DFT results

Calculations on AgNiAl2 [P-6m2] with EAM (force field) (remark: doubtful: it relaxed to a cell whose proportions differ from the given one's by over 8%) yield a V/N of 15.4 Å³ per atom.
Calculations on CsLi3S2 [P-3m1] (-1% (0001) biaxial strain) with DFT (r2SCAN) yield a V/N of 32.0 Å³ per atom.
Calculations on YGe2SbTe5 [P3m1] (uniaxial strain ∥ [0001]: +1.6%) with DFT (LDA) yield a V/N of 28.5 Å³ per atom.
Calculations on rutile-type iridium dioxide with DFT (r2SCAN) yield a V/N of 10.8 Å³ per atom. In experiments on it, the volume is 10.68 Å³/atom (diffraction).
With SevenNet-l3i5 (machine-learned potential), we obtain for Sr2MnCoO6 [Fm-3m] (uniaxial strain ∥ [110]: -1.6%) a V/N of 12.0 Å³ per atom.
Calculations on Zn3Bi2S2Cl8 [C2/m] with PBE+D3(BJ) yield a V/N of 23.8 Å³ per atom.
With DFT (LDA), we obtain for Hg2STe [R3m] a V/N of 29.2 Å³ per atom.
With DFT-PBE, we obtain for Zn5SSe3Te [Imm2] (+0.8% (001) biaxial strain) a V/N of 24.1 Å³ per atom.
With DFT-PBEsol, we obtain for MgEr [Pm-3m] a V/N of 27.4 Å³ per atom. Experimentally, MgEr (Pm-3m) has a volume of 26.54 Å³/atom (diffraction).
Calculations on Ta2ZnSn [Pmmm] (+1.6% (001) biaxial strain) with DFT-PBE yield a V/N of 18.6 Å³ per atom.
Calculations on Pb3SnS2Se2 [Pmmm] with revPBE yield a V/N of 28.9 Å³ per atom.
With rigid-ion Morse (force field), we obtain for Mg3Ti2O7 [Cmc21] (-1.2% (001) biaxial strain) a V/N of 10.1 Å³ per atom.
With PET-OMat-S (machine-learned potential), we obtain for Pd3Cd3Sb2 [Pm] (+3% biaxial strain in the (010) plane) a V/N of 20.8 Å³ per atom.
Calculations on δ3-molybdenum mononitride (-1% (0001) biaxial strain) with PET-OMAD-S (machine-learned potential) yield a V/N of 9.7 Å³ per atom. In experiments on unstrained MoN (P63mc), the volume is 10.01 Å³/atom (diffraction).
With DFT-PBE, we obtain for GeSi5C6 [P31m] (+0.5% (10-10) biaxial strain) a V/N of 10.9 Å³ per atom.
Calculations on L12 FeNi3 [Pm-3m] with DFT-PBEsol yield a V/N of 10.6 Å³ per atom. As measured, it has a volume of 11.14 Å³/atom (diffraction).